formula; symmetry; theory; result; lab value
tetragonal O6Pb2TiZr; No. 123; DFT (r2SCAN); "onset of strong absorption (10 per μm) 3.403 eV; reflectance at 589 nm 22.06 %; refractive index at 589 nm 2.771; extinction coefficient at 589 nm 0.000; refractive index at 193 nm 2.630; extinction coefficient at 193 nm 1.656"; PbZr0.5Ti0.5O3 (alloy, P4mm): refractive index = 2.54 (film, ellipsometry at 633 nm)
orthorhombic As2CaCePd2; No. 51; DFT (PBEsol); volume 20.3 Å³/atom; -
rhombohedral AlMn2S8V3; No. 166; PET-OMat-S (machine-learned potential); "shear modulus (Hill average) 18.00 GPa; Young's modulus (Hill average) 50.09 GPa; elastic constant C11 96.43 GPa; elastic constant C12 69.33 GPa; elastic constant C13 58.38 GPa; elastic constant C33 130.4 GPa"; -
monoclinic BiS2Sb3Se2Te2; No. 8; r2SCAN+D3(BJ); formation energy -0.29 eV/atom; -